Calculated properties

IrBiSe in P213 / vdW-DF3-opt1 / atomic volume: 21.1 Å^3/atom
SrZnAsH in P3m1 / revTPSS / atomic volume: 18.1 Å^3/atom
LaCu2Zn2 in I4/mmm, +3% biaxial strain in the (110) plane / PET-OMAD-S (machine-learned potential) / atomic volume: 17.8 Å^3/atom
intermetallic YMnCo4 in F-43m / SevenNet-0 (machine-learned potential) / atomic volume: 13.7 Å^3/atom
Mg3Zn3S5Se in P3m1 / PET-OMAD-S (machine-learned potential) / atomic volume: 21.4 Å^3/atom
silver tin telluride AgSn2Te3 in Immm, uniaxial strain ε = +3% along [010] / HSE03 / atomic volume: 29.6 Å^3/atom
Au4Si in I-42m, -3% uniaxial strain along [110] / DFT-PBEsol / atomic volume: 17.4 Å^3/atom
Pb4SnS3Se2 in Imm2 / hybrid DFT (HSE06) / atomic volume: 27.3 Å^3/atom
thorium osmium hydride ThOsH6 in R-3m, at a pressure of 6 GPa / PBEsol+SOC / atomic volume: 7.9 Å^3/atom
indium aluminum nitride InAlN2 in P3m1, at a pressure of 6 GPa / DFT (r2SCAN) / atomic volume: 12.5 Å^3/atom
intermetallic YInGa in P3m1 / AM05 / atomic volume: 21.9 Å^3/atom
NiAl4Si in P4/mmm / DFT-PBEsol / atomic volume: 16.2 Å^3/atom
intermetallic Hf2MnPd in Fm-3m / hybrid DFT (HSE06) / atomic volume: 17.0 Å^3/atom
MgIn2SeS3 in P1 / DFT (r2SCAN) / atomic volume: 26.4 Å^3/atom
CuPt-ordered Ga2PAs / PET-OMAD-S (machine-learned potential) / atomic volume: 21.4 Å^3/atom
barium iron hydride Ba2FeH6 in Fm-3m / TPSSh / atomic volume: 13.1 Å^3/atom
W2IrPt in I4/mmm / DFT-PBEsol / atomic volume: 14.9 Å^3/atom
molybdenum germanide MoGe in P4/nmm / DFT (r2SCAN) / atomic volume: 15.2 Å^3/atom
Fe2Pd7 in Fmmm / DFT-PBEsol / atomic volume: 14.0 Å^3/atom
rubidium lead thallium bromide RbPbTlBr6 in P312 / DFT-PBEsol / atomic volume: 39.5 Å^3/atom
NiPd5GeSi2 in Amm2 / hybrid DFT (HSE06) / atomic volume: 13.8 Å^3/atom
Ag2HgSiTe4 in I-42m / PET-OMAD-S (machine-learned potential) / atomic volume: 30.8 Å^3/atom
strontium ruthenium hydride Sr2RuH6 in Fm-3m / DFT (r2SCAN) / atomic volume: 12.2 Å^3/atom; vs experiment: volume 12.19 Å³/atom (diffraction)
alpha-Ta2C in P-3m1 / DFT (r2SCAN) / atomic volume: 13.8 Å^3/atom; vs experiment: volume 13.77 Å³/atom (293 K, diffraction)